Computed values

crystal & space group & case & measured & theory & remark & result \\
\hline
cinnabar-type HgSe & - & (11-20)-plane biaxial strain: +3%, cell clamped out of plane & unstrained HgSe (F-43m): highest zone-centre phonon 132 cm⁻¹ (far-infrared reflectivity) & HSE06+D3(BJ) & without LO-TO splitting & highest zone-center phonon 229 cm⁻¹ \\
CoV3Hf2 & R-3m, #166 & +1% uniaxial deformation along [11-20] & - & GGA-PBEsol & - & volume 15.1 Å³ per atom \\
IrCu & Pm-3m & - & - & HSE12 & - & bulk modulus 254 GPa \\
R-Nb2O5 & - & +2% uniaxial deformation along [010] & unstrained Nb2O5 (phase not stated): band gap 3.41 eV & evGW@r2SCAN & - & calculated band gap 4.34 eV \\